Formula  Space group  Case  expt.  Theory  Remark  Result
TaW₂Mo₃C₆  P3m1, #156  +0.75% biaxial strain in the (0001) plane  -  PET-MAD-S 1.6 (machine-learned potential)  -  average volume per atom 10.8 Å3/atom
PtSi  Fm-3m  -  PtSi (Pnma): volume 14.79 Å³/atom (diffraction)  MACE-MPA-0 (machine-learned potential)  -  average volume per atom 16.0 Å3/atom
SnPtS₂Se₂  -  freestanding sheet, +1.6% biaxial strain in its plane  -  PW91  -  electron effective mass m* 0.55 m0
cubic Laves phase LaAl2  Fd-3m  -  bulk modulus 69 GPa  PET-OMat-S (machine-learned potential)  -  bulk modulus 63 GPa
half-Heusler MnPtSn  -  -  -  PBE  -  minimum optical phonon frequency ω_min at the Γ point (imaginary modes negative) 153.9 cm^-1
MgAgP  Pnma, #62  -  -  PBE  without LO-TO splitting  top zone-centre optical mode 302 cm^-1
GdCo₄B₄  P4₂/nmc, #137  +1.2% uniaxial strain along [110]  -  PBE  -  magnetic moment 0.80 μB per atom
KMo₃S₃  P6₃/m, #176  -1.5% biaxial strain in the (0001) plane, other dimensions held  -  PBEsol  -  ⟨dNN⟩ 2.576 angstrom; minimum distance from S to its nearest neighbors 2.455 angstrom; longest S–neighbour distance in the first coordination sphere 2.562 angstrom